Q: What does revPBE0+SOC give for Ba2Ca4HfO8 in I4/mmm?
A: The shear modulus (Hill average) is 46.44 GPa, the Young's modulus (Hill average) is 118.8 GPa, the highest zone-centre vibration of the computed cell is 597.4 cm⁻¹, the Poisson's ratio (Hill average) is 0.279, the longitudinal speed of sound in a polycrystal is 5.642 km/s and the transverse speed of sound in a polycrystal is 3.124 km/s.

Q: What does LDA give for 4H-SnS2 in P6_3mc?
A: The calculated smallest direct gap is 1.360 eV.
In the lab, SnS2 (P-3m1) shows a smallest direct gap of 2.88 eV (optical measurement).